Calculated properties

- Hf₂TaWCr₈ [P-4m2, #115]: r2SCAN volume 14 Å³/atom
- C2H7N3O2 [P-1], at 1 GPa: rVV10 volume 7 Å³/atom; vs expt.: C2H7N3O2 (P-1) at ambient pressure: volume = 7.98 Å³/atom (293 K, diffraction)
- Mo₂Co [I4/mcm, #140], under uniaxial strain of -0.75% in the [110] direction: r2SCAN volume 14 Å³/atom
- Ti₂TaSn [P4₂/mmc, #131]: r2SCAN+SOC volume 18 Å³/atom
- AgI₃ [R-3m, #166]: HSE06 volume 41 Å³/atom
- Sc₂GaSb [Cmcm, #63], under uniaxial strain of -2.4% in the [001] direction: CHGNet 0.3.0 (machine-learned potential) volume 23 Å³/atom
- rock-salt ZnS [Fm-3m]: LDA volume 15 Å³/atom; vs expt.: ZnS (16-layer polytype, P63mc): volume = 19.78 Å³/atom (diffraction)
- NiCo6Ag [P4/mmm], at 9 GPa: MACE-MPA-0 (machine-learned potential) volume 11 Å³/atom
- Ba2Ag4Sn3Pb [P-4m2]: GAM volume 30 Å³/atom
- SnSi4O9 [C2]: HSE06 volume 11 Å³/atom
- Mg₂CdZnS₄ [P3m1, #156]: MACE-MPA-0 (machine-learned potential) volume 23 Å³/atom
- C24H20ClNO2Se2 [P-1]: rVV10 volume 11 Å³/atom